At the MACE-MPA-0 (machine-learned potential) level, TaTi2C2Si [No. 156] (+4.5% shear strain between [1-100] and [11-20]) shows an energy relative to the unstrained cell of 10.54 meV/atom and a shear stress of 6.097 GPa. According to PBE, NaBiRu2O6 [No. 146] has a density of states within about 0.2 eV of the Fermi level of 0.475 states/eV per atom, a spin polarisation near the Fermi level of -38.58 % and an energy relative to the P4mm structure of -38.46 meV/atom. According to PBEsol, TaMo2GeSi5 [No. 8] has a density of states within about 0.2 eV of the Fermi level of 0.307 states/eV per atom. According to PBE, RbVCl3 [No. 194] (+2.25% biaxial strain in the (0001) plane, other dimensions held) has a mean distance to the nearest neighbour of 2.729 Å, a shortest distance from Rb to its first shell of neighbours of 3.655 Å and a longest distance from Rb to its first shell of neighbours of 3.857 Å. At the MACE-MPA-0 (machine-learned potential) level, a sheet of GeS2 (+3% uniaxial strain in its plane, at right angles to a shortest lattice vector) shows an energy relative to the unstrained cell of 6.163 meV/atom and a uniaxial stress, positive in tension of 1.522 N/m. According to GW (G0W0 from PBE), Ga3P2As [No. 156] (+1.6% biaxial strain in the (0001) plane, other dimensions held) has a theoretical smallest direct gap of 1.559 eV. According to LDA, MgCdSSe [P3m1] has a theoretical band gap of 1.34 eV. According to PBEsol, RbH8InN4 [No. 85] has a mean electron effective mass of 0.41 electron masses. According to PBEsol, Li2SrTa2Te7 [No. 139] has a density of states within about 0.4 eV of the Fermi level of 0.460 states/eV per atom. According to PBEsol, Mg2STe [P3m1] has a theoretical smallest direct gap of 1.310 eV. According to PET-OMat-S (machine-learned potential), Nb7MoN8 [No. 25] (-0.8% biaxial strain in the (010) plane) has a volume of 10.7 Å³ per atom. At the PBE level, cubic PbTiO3 [Pm-3m] (remark: without LO-TO splitting) shows a highest zone-center phonon frequency of 462 cm⁻¹. In experiments on PbTiO3 (tetragonal, P4mm), the highest zone-centre phonon is 794 cm⁻¹ (single crystal, A1(LO3) mode, Raman). According to PET-OMAD-S (machine-learned potential), SnSi7 [No. 215] (-1% biaxial strain in the (001) plane) has an energy relative to the unstrained cell of 1.557 meV/atom and a mean in-plane stress, positive in tension of -1.199 GPa. At the PBE level, VZr2CN2 [P3m1] shows a resistivity times mean free path, ρλ (along c) of 17.89 10⁻¹⁶ Ω m². According to PBEsol, a 2D sheet of InS (+1.5% uniaxial strain in its plane, at right angles to a shortest lattice vector, other dimensions held) has an electron affinity of 4.55 eV. According to PBE, cubic Li3Bi has a shear modulus (Hill average) of 21.49 GPa, a Young's modulus (Hill average) of 51.53 GPa, an elastic constant C11 of 39.01 GPa, an elastic constant C12 of 23.25 GPa and an elastic constant C44 of 40.93 GPa. According to PBE, BAlSb2 [R3m] (+0.5% biaxial strain in the (0001) plane) has a strain normal to the (0001) plane of -0.200 %. At the MACE-MPA-0 (machine-learned potential) level, MoIr3 [No. 221] (remark: without LO-TO splitting) shows a highest zone-center phonon frequency of 145 cm⁻¹. According to PBE, NiAuMg2 [No. 123] (+1% biaxial strain in the (110) plane) has a density of states within about 0.2 eV of the Fermi level of 0.470 states/eV per atom, a mean Fermi velocity of 6.710 10⁵ m/s, an energy relative to the unstrained cell of 0.558 meV/atom and a mean in-plane stress, positive in tension of 0.571 GPa. According to WC, Li2CdSn [No. 187] has a density of states within about 0.2 eV of the Fermi level of 0.472 states/eV per atom and a mean Fermi velocity of 8.636 10⁵ m/s. According to MACE-MPA-0 (machine-learned potential), SnSiO4 [No. 5] (-2% biaxial strain in the (001) plane) has an energy relative to the unstrained cell of 2.537 meV/atom and a mean in-plane stress, positive in tension of -1.077 GPa. At the HSE06@PBE level, La3BiO4Cl4 [No. 107] shows a theoretical smallest direct gap of 5.425 eV. According to PBEsol, clinopyroxene CaCoSi2O6 (-1% uniaxial strain along [010]) has a largest spin moment on one atom of 2.603 μB, an energy relative to the unstrained cell of 0.512 meV/atom and a uniaxial stress, positive in tension of -1.237 GPa. As measured, unstrained CaCoSi2O6 (C2/c) has an ordered moment of 3.3 μB (for Co, neutron powder diffraction). At the PBE+U level, MgCoBO4 [No. 37] shows a largest spin moment on one atom of 2.920 μB.